Q: What does optPBE-vdW give for HfS2O6 [#164]?
A: The computed smallest direct gap is 4.343 eV.

Task: estimate the B3LYP result for C17H15NO4 [#1] ((001)-plane biaxial strain: -1%).
Answer: computed smallest direct gap 3.707 eV

Task: estimate the GGA-PBEsol result for Ti2SiGeO8 [#119].
Answer: computed smallest direct gap 2.804 eV

Task: estimate the GGA-PBEsol result for fluorite TiO2 [Fm-3m].
Answer: computed smallest direct gap 1.795 eV
In the lab, TiO2 (anatase, I41/amd) shows a smallest direct gap of 3.98 eV (experiment quoted from earlier work).

Task: estimate the r2SCANh result for K2Fe2AlGaH12 [C2] (+1.5% biaxial strain in the (001) plane).
Answer: computed smallest direct gap 2.875 eV

Task: estimate the HSE result for Sr2CdO2I2 [#12].
Answer: computed smallest direct gap 4.405 eV

Q: What does HSE give for ordered Ga0.6Al0.4As [#119] ((001)-plane biaxial strain: -2%) (remark: doubtful: the k-mesh, or the interpolation on it, may be too coarse)?
A: The computed smallest direct gap is 2.013 eV.
When Ga0.6Al0.4As (alloy, F-43m) is measured, the band gap is 1.92 eV (film, 296 K, band-edge photoluminescence peak energy, composition by AES).

Q: What does DFT-LDA give for burnt lime [#186]?
A: The computed smallest direct gap is 3.589 eV.
In experiments on CaO (phase not stated), the smallest direct gap is 6.93 eV (85 K, from exciton states).

Q: What does DFT-LDA give for Cd2InTaO6 [R3]?
A: The computed smallest direct gap is 2.040 eV.

Task: estimate the r²SCAN result for Zn3AsCl3 [Pm].
Answer: computed smallest direct gap 1.577 eV

Q: What does CAM-B3LYP give for IF5 [Cmc21] (at 4 GPa)?
A: The computed smallest direct gap is 9.228 eV.

Q: What does MS-B86bl give for Si6CSn4Ge [P1] (-1.5% biaxial strain in the (010) plane) (remark: doubtful: the gap is so narrow that the bands may be crossed or inverted)?
A: The computed smallest direct gap is 0.054 eV.

Q: What does r²SCAN give for Ti2PtNiGe2 [#160]?
A: The computed smallest direct gap is 1.331 eV.

Task: estimate the PBE0 result for HfPt2S6 [P-31m].
Answer: computed smallest direct gap 2.808 eV

Task: estimate the HSE result for LaInTeSe [#160].
Answer: computed smallest direct gap 1.856 eV

Task: estimate the evGW0@r2SCAN result for hexagonal delafossite YCuO2 (-4.5% (0001) biaxial strain, out-of-plane dimension fixed).
Answer: computed smallest direct gap 4.366 eV and median energy of the optical transitions 9.003 eV

Task: estimate the MN12-SX result for cadmium orthogermanate [#55] (constrained to the Cd2SnO4 lattice).
Answer: computed smallest direct gap 1.706 eV

Task: estimate the HSE result for GaInPAs [#25].
Answer: computed smallest direct gap 1.137 eV

Q: What does LAK give for InAl3N2P2 [#156] (constrained to the GaAl3N2P2 lattice)?
A: The computed smallest direct gap is 0.536 eV.

Task: estimate the r²SCAN result for Ba6ZrO8 [#225] (sheared by +6.75% between the [110] and [001] axes).
Answer: computed smallest direct gap 2.967 eV

Q: What does HSE give for diindium trioxide [#36] (+3% (001) biaxial strain, out-of-plane dimension fixed)?
A: The computed smallest direct gap is 2.417 eV, the energy relative to the unstrained cell is 14.80 meV/atom and the mean in-plane stress, positive in tension is 4.034 GPa.
In experiments on unstrained In2O3 (Ia-3), the optical gap is 3.7 eV (roughly, the onset of strong absorption, above a weak onset, at an unstated temperature).

Q: What does PBEsol+D3(BJ) give for magnesium metagermanate [#11] (at a pressure of 3 GPa)?
A: The computed smallest direct gap is 3.491 eV.
As measured, MgGeO3 (Pbca) at ambient pressure has an optical gap of 5.68 eV (polycrystal, 295 K, diffuse reflectance).

Task: estimate the r2SCAN+rVV10 result for C6H10INO2 [#2].
Answer: computed smallest direct gap 4.128 eV

Task: estimate the DD-RSH-CAM result for SrGeCl6 [#225].
Answer: computed smallest direct gap 5.335 eV